Relaxed structures from a DFT study of Pb on Y's site in YOF (R-3m)

They can include metastable forms and reference structures, such as a clean host or a free molecule. Learned potentials proposed many of the starting structures, and made any amorphous part.

A periodic cell (F22O22PbY21, charge +1), relaxed in r2SCAN with forces of up to 0.10 eV/Å left:
66
Lattice="7.5924 -6.5752 0 -7.5924 -2.1917 6.2998 -1.8981 -7.6711 -6.2998" pbc="T T T"
F 0.007 -8.788 -5.624
Y 3.78 -13.144 -4.629
Y -1.895 -9.871 -4.616
Y 1.888 -9.869 -4.548
O -1.906 -7.662 -4.085
O 1.939 -14.21 -3.97
O 3.788 -11.014 -3.976
O -0.035 -10.944 -3.957
O 1.861 -7.645 -3.983
O -0.002 -13.164 -2.282
O -5.715 -9.87 -2.307
O 1.922 -9.864 -2.298
O 5.695 -9.828 -2.319
O -1.891 -9.742 -2.225
O -3.691 -6.639 -2.213
O -0.103 -6.644 -2.221
Pb -1.9 -7.673 -1.831
Y 5.693 -7.649 -1.759
Y -3.836 -10.971 -1.706
Y 0.043 -10.969 -1.701
Y 3.825 -10.929 -1.712
Y -5.708 -7.701 -1.712
Y 1.919 -7.693 -1.707
Y -0.014 -4.356 -1.717
F 1.937 -12.058 -0.726
F -5.693 -12.048 -0.69
F -1.913 -11.999 -0.73
F -7.589 -8.778 -0.676
F 3.791 -8.776 -0.692
F 1.86 -5.495 -0.732
F -1.891 -5.353 -0.651
F -0.007 -2.197 -0.685
F -3.895 -8.842 -0.64
F 0.11 -8.832 -0.628
F -1.9 -7.658 0.515
F -1.894 -14.209 0.65
F -3.815 -11.011 0.739
F 0.006 -11.039 0.701
F 5.68 -7.682 0.663
F -5.72 -7.649 0.684
F 1.954 -7.633 0.717
F -3.802 -4.36 0.718
F 0.036 -4.367 0.697
F 3.753 -4.375 0.681
Y -1.899 -12.061 1.732
Y -7.588 -8.762 1.678
Y -3.81 -8.774 1.727
Y 0.009 -8.766 1.721
Y 3.802 -8.758 1.742
Y -5.693 -5.485 1.741
Y -1.901 -5.465 1.73
Y 1.897 -5.475 1.75
O 1.887 -9.859 2.28
O -1.895 -9.834 2.252
O -7.593 -6.628 2.334
O -3.782 -6.592 2.273
O -0.02 -6.577 2.271
O -1.856 -3.27 2.327
O -3.797 -8.776 4.008
O -0.004 -8.756 4.012
O -5.699 -5.475 3.999
O -1.916 -5.48 4.008
Y -0.016 -6.563 4.55
Y -5.706 -3.29 4.55
Y -3.811 -6.579 4.553
F -1.914 -7.66 5.627

A periodic cell (F22O22PbY21, charge -1), relaxed in r2SCAN with forces of up to 0.19 eV/Å left:
66
Lattice="7.5924 -6.5752 0 -7.5924 -2.1917 6.2998 -1.8981 -7.6711 -6.2998" pbc="T T T"
F 0.032 -8.782 -5.64
Y 3.792 -13.15 -4.573
Y -1.892 -9.881 -4.572
Y 1.918 -9.868 -4.578
O -1.894 -7.681 -4.126
O 0.039 -10.961 -4.024
O 3.817 -10.951 -4.026
O 1.917 -7.691 -4.031
O 0.006 -13.154 -2.288
O -1.898 -10.024 -2.343
O -5.717 -9.878 -2.316
O 1.918 -9.869 -2.319
O 5.692 -9.843 -2.303
O -3.929 -6.5 -2.336
O 0.141 -6.497 -2.334
Y -3.806 -10.969 -1.746
Y 0.016 -10.968 -1.741
Y 3.793 -10.95 -1.743
Y -5.702 -7.676 -1.742
Pb -1.897 -7.676 -1.717
Y 1.909 -7.676 -1.743
Y 5.691 -7.67 -1.738
Y -0.003 -4.37 -1.736
F -5.69 -12.064 -0.699
F -1.896 -12.088 -0.676
F 1.865 -12.043 -0.654
F -7.594 -8.77 -0.69
F 3.788 -8.766 -0.691
F 1.934 -5.459 -0.654
F -0.007 -2.179 -0.684
F 0.145 -8.851 -0.626
F -3.948 -8.848 -0.623
F -1.898 -5.31 -0.611
F -1.892 -14.24 0.672
F -3.776 -10.986 0.678
F -0.03 -10.971 0.701
F 5.664 -7.686 0.666
F -5.725 -7.647 0.708
F 1.908 -7.649 0.695
F -3.851 -4.375 0.697
F 0.038 -4.369 0.703
F 3.826 -4.384 0.68
F -1.905 -7.66 0.877
Y -1.899 -12.051 1.725
Y -7.58 -8.761 1.732
Y -3.798 -8.763 1.733
Y -0.012 -8.758 1.735
Y 3.78 -8.772 1.725
Y -5.718 -5.47 1.735
Y -1.907 -5.479 1.735
Y 1.911 -5.477 1.735
O -1.906 -9.87 2.299
O 1.872 -9.86 2.292
O -7.61 -6.557 2.287
O -3.829 -6.558 2.305
O 0.019 -6.555 2.302
O 3.788 -6.594 2.277
O -1.926 -3.292 2.268
O -3.795 -8.761 4.01
O -0.007 -8.759 4.011
O -5.705 -5.467 4.018
O -1.903 -5.487 4.007
Y -3.807 -6.574 4.562
Y 0 -6.566 4.566
Y -5.703 -3.281 4.562
F -1.898 -7.67 5.606

A periodic cell (F22O22PbY21, atomic moments summing to 0.9 μB), relaxed in r2SCAN:
66
Lattice="7.5924 -6.5752 0 -7.5924 -2.1917 6.2998 -1.8981 -7.6711 -6.2998" pbc="T T T"
F 0.013 -8.786 -5.635
Y 3.78 -13.144 -4.609
Y -1.9 -9.876 -4.602
Y 1.898 -9.861 -4.565
O -1.904 -7.668 -4.127
O 3.793 -10.982 -4.002
O -0.004 -10.95 -3.992
O 1.885 -7.659 -4.011
O 0.002 -13.153 -2.283
O -5.72 -9.869 -2.313
O -1.901 -9.881 -2.299
O 1.914 -9.86 -2.311
O 5.686 -9.839 -2.31
O -3.816 -6.568 -2.289
O 0.013 -6.568 -2.293
Pb -1.903 -7.672 -1.817
Y -3.826 -10.965 -1.729
Y 0.024 -10.962 -1.722
Y 3.804 -10.938 -1.728
Y -5.709 -7.687 -1.728
Y 1.908 -7.682 -1.726
Y 5.686 -7.658 -1.747
Y -0.017 -4.363 -1.727
F -5.697 -12.049 -0.697
F -1.912 -12.036 -0.709
F 1.901 -12.039 -0.695
F -7.595 -8.772 -0.686
F 3.783 -8.773 -0.692
F 1.888 -5.473 -0.697
F -0.017 -2.186 -0.688
F -3.925 -8.844 -0.627
F 0.118 -8.837 -0.622
F -1.902 -5.333 -0.628
F -1.896 -14.217 0.656
F -3.799 -10.999 0.709
F -0.019 -11.005 0.7
F 5.664 -7.683 0.663
F -5.727 -7.638 0.687
F 1.928 -7.637 0.702
F -3.832 -4.368 0.71
F 0.032 -4.368 0.697
F 3.78 -4.374 0.678
F -1.91 -7.657 0.761
Y -1.906 -12.054 1.729
Y -7.586 -8.757 1.695
Y -3.8 -8.761 1.731
Y -0.014 -8.754 1.73
Y 3.784 -8.764 1.732
Y -5.713 -5.472 1.739
Y -1.912 -5.479 1.734
Y 1.898 -5.473 1.742
O -1.905 -9.859 2.284
O 1.872 -9.853 2.287
O -7.606 -6.591 2.31
O -3.822 -6.569 2.297
O 0.002 -6.558 2.293
O 3.808 -6.561 2.301
O -1.896 -3.28 2.294
O -3.801 -8.766 4.012
O -0.014 -8.753 4.014
O -5.714 -5.466 4.011
O -1.916 -5.482 4.009
Y -3.818 -6.571 4.559
Y -0.012 -6.559 4.557
Y -5.712 -3.281 4.553
F -1.913 -7.66 5.619

A periodic cell (F44O44PbY43, charge +1), relaxed in r2SCAN:
132
Lattice="-1.8981 -1.0959 12.5995 -11.3886 2.1917 -6.2998 3.7962 -10.9587 -6.2998" pbc="T T T"
O -7.591 -8.765 -10.376
O -7.591 -4.359 -8.601
O -5.792 -7.73 -8.521
Pb -7.591 -8.768 -8.13
Y -3.767 -8.801 -8
Y -5.712 -5.442 -8.003
F -1.891 -9.87 -6.979
F -3.83 -6.597 -7.02
F -7.591 -6.457 -6.95
F -9.482 -3.276 -6.982
F -7.589 -8.761 -5.769
F -3.76 -8.752 -5.596
F 0.006 -8.771 -5.617
F -9.515 -5.455 -5.597
F -5.666 -5.464 -5.599
F -1.911 -5.496 -5.621
F -7.61 -2.169 -5.592
F -9.48 1.094 -5.626
Y -5.679 -9.866 -4.578
Y 1.89 -9.855 -4.629
Y -7.587 -6.56 -4.577
Y -3.791 -6.577 -4.562
Y 0.003 -6.579 -4.558
Y -5.691 -3.285 -4.553
Y -7.593 0.003 -4.556
Y -1.889 -9.863 -4.549
Y -9.488 -3.281 -4.546
O -5.707 -7.68 -4.029
O -1.882 -7.673 -3.995
O 1.899 -7.711 -3.977
O -7.591 -4.38 -4.005
O -3.789 -4.384 -3.998
O -9.527 -1.074 -3.967
O -5.691 -1.094 -4.003
O -5.69 -9.859 -2.296
O -1.893 -9.87 -2.279
O -7.582 -6.574 -2.294
O -3.792 -6.582 -2.297
O 0.013 -6.573 -2.281
O -9.477 -3.282 -2.276
O -5.685 -3.291 -2.283
O -1.892 -3.288 -2.289
O -7.568 -0.013 -2.295
O -3.787 0.001 -2.289
O 2 -9.918 -2.22
O -11.385 0.112 -2.22
Y -9.482 -7.664 -1.754
Y -5.684 -7.668 -1.747
Y -1.892 -7.672 -1.727
Y 1.919 -7.629 -1.703
Y -7.582 -4.391 -1.728
Y -3.788 -4.39 -1.728
Y 0.001 -4.384 -1.741
Y -9.443 -1.102 -1.697
Y -5.673 -1.105 -1.727
Y -1.892 -1.097 -1.749
F -7.588 -8.766 -0.688
F -3.791 -8.765 -0.679
F 0.038 -8.783 -0.718
F -9.486 -5.477 -0.685
F -5.68 -5.479 -0.674
F -1.895 -5.481 -0.679
F -7.573 -2.192 -0.669
F -3.788 -2.197 -0.681
F 0.006 -2.189 -0.684
F -9.386 1.039 -0.647
F -0.021 -10.939 0.699
F -9.485 -7.661 0.671
F -5.695 -7.673 0.682
F -1.88 -7.674 0.688
F -7.59 -4.407 0.705
F -3.775 -4.375 0.713
F 0.003 -4.379 0.684
F -9.486 -1.125 0.7
F -5.664 -1.09 0.71
F -1.904 -1.1 0.675
Y -7.578 -8.761 1.672
Y -3.795 -8.766 1.742
Y 0.003 -8.762 1.735
Y -9.487 -5.481 1.738
Y -5.69 -5.482 1.745
Y -1.895 -5.479 1.748
Y -11.388 -2.192 1.731
Y -7.586 -2.195 1.743
Y -3.789 -2.193 1.744
Y 0.003 -2.203 1.674
O -1.902 -9.856 2.295
O 1.921 -9.869 2.268
O -5.727 -9.838 2.329
O -7.587 -6.618 2.327
O -3.796 -6.58 2.299
O -0.001 -6.562 2.307
O -9.489 -3.29 2.293
O -5.691 -3.293 2.295
O -1.856 -3.27 2.33
O -11.384 0.024 2.266
O -7.586 0.002 2.292
O -3.754 0.023 2.33
O -3.796 -8.775 4.018
O 0.011 -8.768 3.999
O -5.703 -5.479 4.019
O -1.907 -5.479 4.021
O -11.391 -2.178 3.996
O -7.593 -2.188 4.013
O -3.817 -2.203 4.004
Y -11.383 0.008 4.544
Y -1.892 -9.858 4.56
Y -3.799 -6.582 4.573
Y 0.003 -6.575 4.572
Y -9.495 -3.266 4.566
Y -5.708 -3.293 4.572
Y -1.94 -3.298 4.599
Y -7.597 0.007 4.569
Y -3.818 -0.032 4.598
F 0.007 -10.957 5.615
F -1.89 -7.675 5.617
F -7.611 -4.378 5.622
F -3.802 -4.384 5.618
F 0.002 -4.352 5.582
F -1.993 -1.155 5.648
F -9.49 -1.091 5.615
F -5.699 -1.096 5.623
F 0.007 -6.58 6.993
F -5.7 -3.291 6.988
F -1.895 -3.319 6.998
F -7.613 0.009 7.004
Y -3.798 -4.389 8.038
Y -5.697 -1.094 8.039
Y -1.904 -1.099 8.018
O -1.899 -5.492 8.59
O -3.795 -2.192 8.582
O -1.894 -1.092 10.301

A periodic cell (F44O44PbY43, charge -1), relaxed in r2SCAN:
132
Lattice="-1.8981 -1.0959 12.5995 -11.3886 2.1917 -6.2998 3.7962 -10.9587 -6.2998" pbc="T T T"
O -7.59 -8.769 -10.427
O -5.548 -7.592 -8.635
O -7.587 -4.366 -8.607
Pb -7.589 -8.77 -8.023
Y -3.782 -8.773 -8.029
Y -5.686 -5.47 -8.029
F -1.888 -9.871 -6.976
F -9.483 -3.285 -6.969
F -3.763 -6.56 -6.947
F -7.586 -6.397 -6.906
F -0.006 -8.762 -5.607
F -3.763 -8.744 -5.58
F -9.524 -5.469 -5.576
F -5.651 -5.469 -5.578
F -1.88 -5.471 -5.592
F -7.573 -2.206 -5.616
F -9.46 1.078 -5.625
F -7.59 -8.767 -5.397
Y -5.689 -9.865 -4.55
Y -1.898 -9.865 -4.555
Y 1.887 -9.859 -4.564
Y -7.59 -6.578 -4.55
Y -9.487 -3.292 -4.556
Y -5.682 -3.296 -4.559
Y -7.576 -0.011 -4.572
Y -3.777 -6.573 -4.545
Y 0.01 -6.575 -4.547
O -5.664 -7.658 -3.982
O -1.88 -7.671 -3.986
O 1.906 -7.648 -4.016
O -7.585 -4.381 -4
O -3.778 -4.378 -3.989
O -9.459 -1.108 -4.026
O -5.672 -1.107 -4.014
O -5.689 -9.864 -2.276
O -1.905 -9.863 -2.281
O 1.759 -9.786 -2.332
O -7.589 -6.578 -2.277
O -3.781 -6.572 -2.267
O 0.001 -6.571 -2.272
O -9.487 -3.298 -2.286
O -5.69 -3.294 -2.286
O -1.89 -3.288 -2.273
O -11.388 -0.164 -2.336
O -7.565 -0.015 -2.316
O -3.792 0.001 -2.281
Y -9.495 -7.666 -1.721
Y -5.684 -7.669 -1.728
Y -1.888 -7.674 -1.717
Y 1.901 -7.664 -1.724
Y -7.59 -4.386 -1.732
Y -3.79 -4.385 -1.725
Y 0.007 -4.387 -1.719
Y -9.479 -1.106 -1.733
Y -5.692 -1.099 -1.739
Y -1.894 -1.096 -1.722
F -7.585 -8.766 -0.687
F -3.792 -8.77 -0.674
F -9.491 -5.468 -0.686
F -5.694 -5.48 -0.683
F -1.894 -5.479 -0.67
F -7.585 -2.198 -0.686
F -3.803 -2.199 -0.69
F 0.004 -2.198 -0.683
F -0.026 -8.754 -0.646
F -9.329 1.004 -0.614
F -0.027 -10.936 0.723
F -5.686 -7.668 0.687
F -1.911 -7.665 0.705
F -9.49 -7.645 0.676
F -7.594 -4.374 0.675
F -3.808 -4.394 0.682
F 0 -4.394 0.694
F -9.495 -1.129 0.713
F -5.707 -1.102 0.678
F -1.923 -1.112 0.674
Y -7.578 -8.763 1.733
Y -3.796 -8.77 1.746
Y -9.489 -5.472 1.733
Y -5.701 -5.479 1.739
Y -1.909 -5.478 1.749
Y -7.597 -2.192 1.737
Y -3.809 -2.2 1.729
Y 0.002 -2.208 1.734
Y -0.01 -8.758 1.758
Y -11.385 -2.2 1.752
O -5.668 -9.885 2.275
O -1.907 -9.862 2.311
O 1.872 -9.848 2.321
O -7.596 -6.55 2.275
O -3.805 -6.577 2.303
O -0.011 -6.564 2.311
O -9.486 -3.286 2.298
O -5.709 -3.295 2.285
O -1.927 -3.299 2.277
O -11.385 -0.027 2.319
O -7.586 -0.005 2.301
O -3.818 -0.021 2.277
O -3.788 -8.763 4.02
O -0.011 -8.759 4.034
O -5.685 -5.474 4.012
O -1.908 -5.488 4.021
O -11.382 -2.204 4.031
O -7.586 -2.194 4.011
O -3.817 -2.207 3.986
Y -1.9 -9.86 4.577
Y -3.801 -6.577 4.579
Y -0.005 -6.567 4.579
Y -9.482 -3.296 4.568
Y -5.69 -3.289 4.564
Y -1.908 -3.297 4.571
Y -11.382 -0.008 4.578
Y -7.589 -0.005 4.57
Y -3.806 -0.007 4.571
F -0.005 -10.957 5.617
F -1.902 -7.669 5.632
F -7.58 -4.38 5.624
F -3.802 -4.388 5.631
F 0.001 -4.411 5.646
F -9.472 -1.107 5.612
F -5.696 -1.106 5.624
F -2.056 -1.186 5.69
F -0.002 -6.575 6.995
F -5.682 -3.292 6.992
F -1.89 -3.323 7.022
F -7.573 -0.006 6.983
Y -5.684 -1.095 8.044
Y -3.783 -4.383 8.051
Y -1.895 -1.095 8.053
O -1.893 -5.487 8.616
O -3.796 -2.196 8.607
O -1.894 -1.096 10.328

A periodic cell (F44O44PbY43, atomic moments summing to 0.9 μB), relaxed in r2SCAN:
132
Lattice="-1.8981 -1.0959 12.5995 -11.3886 2.1917 -6.2998 3.7962 -10.9587 -6.2998" pbc="T T T"
O -7.589 -8.771 -10.414
O -5.669 -7.665 -8.595
O -7.588 -4.37 -8.602
Pb -7.588 -8.771 -8.105
Y -3.776 -8.792 -8.017
Y -5.701 -5.462 -8.017
F -1.889 -9.874 -6.978
F -3.797 -6.583 -6.986
F -9.481 -3.287 -6.975
F -7.588 -6.437 -6.932
F -3.763 -8.751 -5.592
F 0.002 -8.771 -5.613
F -9.517 -5.468 -5.589
F -5.659 -5.472 -5.593
F -1.893 -5.484 -5.608
F -7.59 -2.195 -5.607
F -9.47 1.081 -5.627
F -7.589 -8.769 -5.526
Y -5.691 -9.864 -4.567
Y -1.895 -9.866 -4.552
Y 1.889 -9.86 -4.601
Y -7.586 -6.583 -4.566
Y -3.782 -6.576 -4.555
Y 0.005 -6.581 -4.553
Y -9.486 -3.293 -4.551
Y -5.685 -3.297 -4.558
Y -7.583 -0.01 -4.565
O -5.675 -7.668 -4
O -1.881 -7.675 -3.991
O 1.903 -7.686 -4
O -7.588 -4.387 -4.005
O -3.782 -4.384 -3.996
O -9.494 -1.095 -4.001
O -5.682 -1.104 -4.011
O -5.69 -9.865 -2.288
O -1.896 -9.872 -2.28
O 1.881 -9.856 -2.292
O -7.585 -6.582 -2.287
O -3.781 -6.579 -2.28
O 0.012 -6.577 -2.277
O -9.481 -3.289 -2.281
O -5.687 -3.296 -2.287
O -1.889 -3.291 -2.282
O -11.385 -0.028 -2.294
O -7.569 -0.017 -2.304
O -3.789 -0.002 -2.287
Y -9.488 -7.669 -1.74
Y -5.683 -7.673 -1.739
Y -1.887 -7.677 -1.723
Y 1.912 -7.652 -1.715
Y -7.584 -4.394 -1.734
Y -3.787 -4.39 -1.728
Y 0.005 -4.39 -1.731
Y -9.461 -1.105 -1.718
Y -5.679 -1.107 -1.736
Y -1.891 -1.099 -1.74
F -7.586 -8.77 -0.686
F -3.79 -8.771 -0.678
F 0.008 -8.773 -0.683
F -9.489 -5.475 -0.686
F -5.686 -5.485 -0.679
F -1.89 -5.483 -0.673
F -7.58 -2.197 -0.683
F -3.793 -2.2 -0.685
F 0.006 -2.197 -0.684
F -9.363 1.021 -0.633
F -0.022 -10.941 0.708
F -9.488 -7.657 0.672
F -5.691 -7.675 0.684
F -1.896 -7.672 0.697
F -7.591 -4.392 0.687
F -3.791 -4.388 0.696
F 0.004 -4.388 0.689
F -9.491 -1.13 0.702
F -5.688 -1.099 0.691
F -1.91 -1.108 0.673
Y -7.576 -8.765 1.697
Y -3.796 -8.772 1.744
Y -0.003 -8.763 1.746
Y -9.487 -5.48 1.735
Y -5.694 -5.484 1.742
Y -1.899 -5.482 1.749
Y -11.386 -2.2 1.74
Y -7.594 -2.195 1.738
Y -3.799 -2.197 1.736
Y 0.003 -2.212 1.699
O -5.7 -9.865 2.298
O -1.905 -9.862 2.302
O 1.889 -9.857 2.301
O -7.59 -6.591 2.298
O -3.798 -6.581 2.3
O -0.006 -6.567 2.308
O -9.487 -3.294 2.294
O -5.699 -3.296 2.288
O -1.889 -3.286 2.301
O -11.383 -0.016 2.298
O -7.586 -0.003 2.295
O -3.784 0 2.3
O -3.795 -8.775 4.019
O -0.003 -8.764 4.02
O -5.697 -5.482 4.016
O -1.908 -5.482 4.023
O -11.386 -2.198 4.015
O -7.589 -2.195 4.01
O -3.813 -2.206 3.997
Y -1.896 -9.863 4.566
Y -3.801 -6.584 4.574
Y 0 -6.572 4.574
Y -9.488 -3.284 4.565
Y -5.7 -3.294 4.565
Y -1.922 -3.296 4.584
Y -11.382 -0.005 4.559
Y -7.594 -0.002 4.567
Y -3.809 -0.023 4.584
F 0.002 -10.96 5.616
F -1.899 -7.674 5.624
F -7.595 -4.385 5.619
F -3.801 -4.388 5.62
F 0.002 -4.382 5.612
F -9.482 -1.104 5.613
F -5.696 -1.104 5.62
F -2.018 -1.171 5.667
F 0.001 -6.582 6.992
F -5.689 -3.295 6.987
F -1.891 -3.324 7.007
F -7.591 -0.003 6.991
Y -3.789 -4.388 8.043
Y -5.688 -1.098 8.04
Y -1.891 -1.096 8.034
O -1.895 -5.495 8.603
O -3.792 -2.196 8.593
O -1.892 -1.098 10.314

A periodic cell (F22O22PbY21, charge +1), relaxed in HSE06 with forces of up to 0.13 eV/Å left:
66
Lattice="7.5924 -6.5752 0 -7.5924 -2.1917 6.2998 -1.8981 -7.6711 -6.2998" pbc="T T T"
F 0.007 -8.79 -5.618
Y 3.781 -13.144 -4.627
Y -1.895 -9.871 -4.615
Y 1.888 -9.869 -4.536
O -1.906 -7.661 -4.092
O 1.946 -14.205 -3.958
O 3.789 -11.024 -3.967
O 1.856 -7.644 -3.974
O -0.037 -10.939 -3.944
O 0 -13.165 -2.281
O -5.722 -9.873 -2.315
O 1.932 -9.867 -2.303
O 5.695 -9.821 -2.327
O -1.89 -9.714 -2.222
O -3.668 -6.653 -2.209
O -0.125 -6.66 -2.217
Pb -1.899 -7.674 -1.863
Y 5.693 -7.644 -1.771
Y -3.843 -10.969 -1.714
Y 0.051 -10.966 -1.704
Y 3.835 -10.928 -1.716
Y -5.708 -7.71 -1.715
Y 1.924 -7.7 -1.712
Y -0.019 -4.354 -1.72
F 1.949 -12.063 -0.739
F -5.694 -12.048 -0.697
F -1.913 -11.988 -0.747
F -7.589 -8.781 -0.681
F 3.793 -8.779 -0.697
F 1.853 -5.5 -0.745
F -0.01 -2.196 -0.691
F -3.918 -8.859 -0.637
F 0.137 -8.848 -0.626
F -1.889 -5.325 -0.65
F -1.901 -7.657 0.498
F -1.895 -14.201 0.65
F 0.008 -11.053 0.709
F 5.676 -7.681 0.667
F -5.729 -7.644 0.693
F 1.962 -7.624 0.727
F -3.807 -4.358 0.732
F 0.044 -4.36 0.708
F 3.746 -4.375 0.686
F -3.817 -11.02 0.751
Y -1.899 -12.06 1.742
Y -7.587 -8.762 1.679
Y -3.809 -8.771 1.73
Y 0.006 -8.762 1.721
Y -1.9 -5.467 1.732
Y 3.8 -8.758 1.752
Y -5.695 -5.487 1.755
Y 1.897 -5.472 1.767
O 1.884 -9.859 2.284
O -1.895 -9.834 2.256
O -7.596 -6.637 2.346
O -3.782 -6.592 2.279
O -0.019 -6.575 2.276
O -1.851 -3.266 2.334
O -3.798 -8.776 4.001
O -0.007 -8.753 4.001
O -5.701 -5.476 3.997
O -1.917 -5.479 4
Y -3.81 -6.58 4.54
Y -0.018 -6.563 4.537
Y -5.712 -3.291 4.537
F -1.915 -7.658 5.624

A periodic cell (F22O22PbY21, charge -1), relaxed in HSE06 with forces of up to 0.11 eV/Å left:
66
Lattice="7.5924 -6.5752 0 -7.5924 -2.1917 6.2998 -1.8981 -7.6711 -6.2998" pbc="T T T"
F 0.032 -8.784 -5.634
Y 3.792 -13.149 -4.565
Y -1.893 -9.886 -4.565
Y 1.92 -9.867 -4.571
O -1.891 -7.681 -4.128
O 0.042 -10.962 -4.02
O 3.817 -10.951 -4.022
O 1.919 -7.69 -4.024
O -1.898 -10.032 -2.352
O 0.006 -13.154 -2.295
O -5.717 -9.878 -2.324
O 1.919 -9.867 -2.325
O 5.692 -9.843 -2.308
O -3.935 -6.498 -2.344
O 0.145 -6.494 -2.344
Y -3.805 -10.97 -1.753
Y 3.794 -10.95 -1.752
Y -5.703 -7.675 -1.75
Pb -1.897 -7.676 -1.751
Y 0.016 -10.968 -1.749
Y 1.91 -7.674 -1.749
Y 5.692 -7.671 -1.744
Y -0.003 -4.372 -1.743
F -5.689 -12.065 -0.704
F -1.896 -12.088 -0.68
F 1.864 -12.04 -0.66
F -7.592 -8.77 -0.696
F 3.787 -8.766 -0.697
F 1.934 -5.456 -0.659
F -0.007 -2.18 -0.69
F -3.959 -8.854 -0.624
F 0.156 -8.856 -0.626
F -1.899 -5.299 -0.611
F -1.891 -14.241 0.677
F -3.775 -10.989 0.684
F -0.031 -10.973 0.709
F 5.664 -7.687 0.67
F -5.727 -7.644 0.712
F 1.91 -7.647 0.701
F -3.854 -4.375 0.702
F 0.039 -4.37 0.71
F 3.827 -4.384 0.685
F -1.906 -7.661 0.897
Y -1.899 -12.051 1.734
Y -7.577 -8.759 1.737
Y -3.798 -8.763 1.742
Y -0.012 -8.757 1.745
Y 3.78 -8.772 1.731
Y -5.719 -5.469 1.743
Y -1.909 -5.479 1.744
Y 1.909 -5.478 1.741
O -1.906 -9.87 2.308
O 1.871 -9.858 2.3
O -7.61 -6.556 2.295
O -3.832 -6.557 2.312
O 0.019 -6.554 2.31
O 3.788 -6.594 2.282
O -1.928 -3.294 2.273
O -3.794 -8.762 4.005
O -0.007 -8.759 4.008
O -5.707 -5.465 4.013
O -1.905 -5.489 4.002
Y -3.81 -6.573 4.554
Y 0.001 -6.565 4.559
Y -5.701 -3.28 4.556
F -1.898 -7.669 5.6

A periodic cell (F22O22PbY21, net moment 1 μB), relaxed in HSE06:
66
Lattice="7.5924 -6.5752 0 -7.5924 -2.1917 6.2998 -1.8981 -7.6711 -6.2998" pbc="T T T"
F 0.017 -8.785 -5.625
Y 3.781 -13.144 -4.603
Y -1.895 -9.886 -4.595
Y 1.905 -9.863 -4.55
O -1.898 -7.672 -4.114
O 3.8 -10.987 -3.991
O 0.002 -10.949 -3.98
O 1.89 -7.664 -3.997
O 0.011 -13.153 -2.28
O -5.716 -9.874 -2.313
O -1.895 -9.869 -2.298
O 1.925 -9.867 -2.308
O 5.692 -9.843 -2.308
O -3.793 -6.579 -2.291
O 0.004 -6.58 -2.295
Pb -1.895 -7.677 -1.843
Y 5.691 -7.66 -1.751
Y -3.823 -10.966 -1.73
Y 0.034 -10.961 -1.722
Y 3.816 -10.942 -1.727
Y -5.7 -7.693 -1.729
Y 1.915 -7.688 -1.727
Y -0.016 -4.367 -1.727
F -5.694 -12.054 -0.697
F -1.903 -12.037 -0.711
F 1.912 -12.049 -0.696
F -7.588 -8.772 -0.689
F 3.79 -8.774 -0.693
F 1.89 -5.48 -0.698
F -0.013 -2.188 -0.687
F -3.93 -8.851 -0.622
F 0.137 -8.844 -0.619
F -1.895 -5.326 -0.62
F -1.893 -14.223 0.668
F -3.795 -11.005 0.719
F -0.012 -11.009 0.712
F 5.669 -7.683 0.674
F -5.726 -7.641 0.703
F 1.935 -7.637 0.717
F -3.83 -4.367 0.722
F 0.041 -4.368 0.71
F 3.785 -4.377 0.689
F -1.904 -7.661 0.793
Y -1.9 -12.057 1.743
Y -7.574 -8.758 1.702
Y -3.792 -8.761 1.742
Y -0.012 -8.754 1.74
Y 3.789 -8.767 1.746
Y -1.907 -5.485 1.745
Y -5.71 -5.474 1.754
Y 1.904 -5.476 1.759
O -1.901 -9.868 2.297
O 1.877 -9.856 2.299
O -7.603 -6.596 2.322
O -3.82 -6.568 2.31
O 0.011 -6.557 2.307
O 3.816 -6.563 2.315
O -1.888 -3.282 2.306
O -3.797 -8.768 4.01
O -0.01 -8.755 4.011
O -5.713 -5.469 4.013
O -1.911 -5.482 4.008
Y -5.709 -3.284 4.55
Y -3.814 -6.574 4.554
Y -0.005 -6.561 4.554
F -1.908 -7.663 5.617

A periodic cell (F22O22PbY21, charge +1), relaxed in DD-RSH-CAM with forces of up to 0.11 eV/Å left:
66
Lattice="7.5924 -6.5752 0 -7.5924 -2.1917 6.2998 -1.8981 -7.6711 -6.2998" pbc="T T T"
F 0.009 -8.795 -5.618
Y 3.781 -13.146 -4.636
Y -1.893 -9.87 -4.621
Y 1.891 -9.87 -4.535
O -1.907 -7.659 -4.106
O 3.792 -11.035 -3.961
O 1.85 -7.643 -3.97
O 1.953 -14.202 -3.949
O -0.036 -10.937 -3.935
O -0.001 -13.168 -2.283
O -5.727 -9.875 -2.323
O 1.936 -9.868 -2.31
O 5.695 -9.814 -2.334
O -1.89 -9.7 -2.214
O -3.655 -6.661 -2.194
O -0.137 -6.668 -2.206
Pb -1.898 -7.675 -1.88
Y 5.691 -7.642 -1.776
Y -3.848 -10.971 -1.71
Y 0.056 -10.964 -1.697
Y 3.837 -10.924 -1.712
Y -5.709 -7.714 -1.708
Y 1.926 -7.704 -1.708
Y -0.022 -4.352 -1.714
F 1.955 -12.065 -0.752
F -1.916 -11.975 -0.761
F 1.845 -5.505 -0.761
F -5.69 -12.046 -0.703
F -7.584 -8.783 -0.677
F 3.789 -8.783 -0.702
F -0.01 -2.198 -0.692
F -3.961 -8.888 -0.62
F 0.181 -8.876 -0.607
F -1.887 -5.273 -0.636
F -1.9 -7.654 0.465
F -1.894 -14.192 0.641
F 0.008 -11.074 0.714
F 5.672 -7.682 0.664
F -5.739 -7.637 0.699
F 1.974 -7.614 0.736
F -3.813 -4.354 0.744
F 0.057 -4.352 0.715
F 3.74 -4.376 0.688
F -3.817 -11.035 0.766
Y -1.9 -12.063 1.742
Y -7.588 -8.763 1.671
Y -3.813 -8.776 1.725
Y 0.009 -8.761 1.717
Y -1.901 -5.46 1.728
Y 3.798 -8.757 1.75
Y -5.698 -5.487 1.757
Y 1.9 -5.472 1.772
O -1.893 -9.828 2.249
O 1.879 -9.86 2.285
O -3.781 -6.596 2.276
O -0.022 -6.573 2.273
O -1.848 -3.26 2.338
O -7.599 -6.644 2.357
O -3.796 -8.776 3.999
O -0.008 -8.75 4.002
O -5.701 -5.474 3.992
O -1.92 -5.482 3.996
Y -3.81 -6.58 4.538
Y -0.02 -6.56 4.535
Y -5.712 -3.289 4.535
F -1.917 -7.657 5.626
